DFT results

In6GaSbAs6 [R3m]; PET-OMAD-S (machine-learned potential) (remark: without LO-TO splitting); highest optical phonon frequency at Γ 241 cm-1
Y2H2SeS3 [Pm], under uniaxial strain of -1.5% in the [010] direction; PET-OMat-S+D3(BJ) (machine-learned potential); wavenumber of the lowest-lying optical phonon at the Brillouin zone centre (negative if imaginary) 49.86 cm-1
TiTaRu4Al2 [P4/mmm]; GAM; volume per atom 14 Å^3/atom
NaAgF2 [P6_3/mmc]; vdW-DF; C33 87.22 GPa; C44 17.80 GPa; polycrystalline Poisson's ratio ν (Hill average) 0.331; aggregate compressional wave velocity VP 3.867 km s⁻¹; transverse wave speed cT in a polycrystalline solid 1.943 km s⁻¹; Debye temperature (elastic) 263.6 K
YIn3Sc4Te4 [I4mm]; LDA; density of states within about 0.4 eV of the Fermi energy 0.928 states/eV per atom
HfTi2C [Cmmm]; PET-OMAD-S (machine-learned potential); wavenumber of the lowest-lying optical phonon at the Brillouin zone centre (negative if imaginary) 143.7 cm-1
GaAl2B2Sb5 [R3m]; LDA (remark: doubtful: it includes the strain energy of another functional's geometry); E_f 0.2 eV/atom
Ca2MgO3 [P-3m1]; SG4; bulk modulus K 124 GPa
TaWMo4 [C2/m]; PET-OMAD-S (machine-learned potential); volume per atom 16 Å^3/atom
Sr2NiZnN [P4/mmm]; r²SCAN; density of states within about 0.2 eV of the Fermi energy 0.673 states/eV per atom; orientationally averaged unscreened plasma frequency 4.597 eV; ħω_p,ab 3.424 eV; intraband plasma frequency ωp (E ∥ c) 6.321 eV; orientationally averaged ρλ figure of merit 12.06 10⁻¹⁶ Ω m²; ρ0λ within the basal plane 23.10 10⁻¹⁶ Ω m²
ScTiRe4 [F-43m]; r2SCAN+rVV10; volume per atom 17 Å^3/atom
Ge3S2Se [C2/c]; PET-OMat-S (machine-learned potential) (remark: without LO-TO splitting); highest optical phonon frequency at Γ 199 cm-1
NaCl-type indium arsenide; SCAN+rVV10; volume per atom 23 Å^3/atom; vs measured: InAs (F-43m): volume = 27.79 Å³/atom (diffraction)
GaAl3P2Sb2 [R3m], [11-20]–[1-100] shear strain: +1.2%; GAM (remark: without LO-TO splitting); highest optical phonon frequency at Γ 420 cm-1
V2TiSiC4 [P3m1], +2.25% uniaxial strain along [0001], other dimensions held; r²SCAN; density of states within about 0.2 eV of the Fermi energy 0.495 states/eV per atom; E(ε) − E(0) 6.082 meV per atom; σ_uniaxial (tensile > 0) 7.299 GPa
NaGaSi [P6_3/mmc]; LDA; volume per atom 22 Å^3/atom
nickel monoboride (NiB) [Cmcm]; HSEsol; wavenumber of the lowest-lying optical phonon at the Brillouin zone centre (negative if imaginary) 205.9 cm-1
bismuth telluroiodide (BiTeI) [C2/m]; RS-DDH; calculated bandgap 1.5 eV; vs measured: BiTeI (P3m1): band gap = 0.38 eV
HfTi4VN6 [P4/mmm]; r²SCAN; E_f -1.8 eV/atom
B2Al4N3As3 [P3m1]; vdW-DF2; E_f -0.4 eV/atom
MoNi [P4/mmm]; r2SCAN+rVV10; E_f 0.1 eV/atom
Pt2AgAu [P2/m]; r²SCAN (remark: without LO-TO splitting); highest optical phonon frequency at Γ 196 cm-1
manganese disulfide (MnS2) [R-3m]; LDA (VWN); magnetization M 1.0 μB/atom
Ba2Pd2Ag [C2/m]; r2SCAN+rVV10; volume per atom 26 Å^3/atom